Computed values

r²SCAN+rVV10 gives NiP (space group I4/mmm) (spin polarisation off) an average volume per atom of 15.1 Å³ per atom. In experiments on NiP (Pbca), the volume is 12.72 Å³/atom (diffraction).